Simulation summary

PBE+D3(BJ) gives orthorhombic CuSbS₂ (Pmn2₁) a formation energy per atom of -0.26 eV per atom. Experimentally, CuSbS2 (Pnma) has a formation enthalpy of -119 kJ/mol (298 K, EMF).
SevenNet-l3i5 (machine-learned potential) gives PtCuAl5 (Cm) a formation energy per atom of -0.40 eV per atom.
GGA-PBE predicts that hexagonal Ca₂SiO₄ (P6₃mc) (remark: doubtful: it includes the strain energy of another functional's geometry) has a formation energy per atom of -2.85 eV per atom. Experimentally, Ca2SiO4 (β (larnite), P21/c) has a formation enthalpy of -2255 kJ/mol (298.15 K).
r²SCAN predicts that orthorhombic YScGaN₃ (Imm2) (remark: doubtful: it includes the strain energy of another functional's geometry) has a formation energy per atom of -1.33 eV per atom.
TPSS predicts that alpha-Si₃N₄ (P31c) (remark: doubtful: it includes the strain energy of another functional's geometry) has a formation energy per atom of -1.17 eV per atom. In experiments on it, the formation enthalpy is -828.7 kJ/mol (powder, 298.15 K, fluorine combustion calorimetry).
GGA-PBEsol predicts that ZrMoN2 (P-6m2) has a formation energy per atom of -1.11 eV per atom.
PBE+U gives orthorhombic Na₂BaV₂O₇ (Cmcm) a formation energy per atom of -2.38 eV per atom.
LDA predicts that rhombohedral CaPTe₃ (R-3) (remark: doubtful: it includes the strain energy of another functional's geometry) has a formation energy per atom of -0.57 eV per atom.
GGA-PBEsol gives orthorhombic TiTa₂C₃ (Cmcm) a formation energy per atom of -0.80 eV per atom.
PET-OMat-S (machine-learned potential) gives tetragonal NiCuAl₂ (P4/mmm) a formation energy per atom of -0.44 eV per atom.
GGA-PBEsol gives B1 TlCl a formation energy per atom of -0.96 eV per atom. Measurements on TlCl (Pm-3m) find a formation enthalpy of -204.1 kJ/mol (298 K).
GGA-PBEsol gives PbGe (I-4m2) a formation energy per atom of 0.25 eV per atom.
r2SCAN+rVV10 gives InGaS2 (P63mc) (remark: doubtful: it includes the strain energy of another functional's geometry) a formation energy per atom of -0.74 eV per atom.
r²SCAN gives hexagonal ordered Sn₀.₅Si₀.₅O₂ (P-6m2) (remark: doubtful) a formation energy per atom of -2.18 eV per atom.
WC gives tetragonal BeMg₃O₄ (I-42m) a formation energy per atom of -2.65 eV per atom.
LDA predicts that MnP-type PtGe (Pnma) has a formation energy per atom of -0.51 eV per atom. In experiments on it, the formation enthalpy is -90.79 kJ/mol, or -0.4705 eV/atom (direct synthesis calorimetry).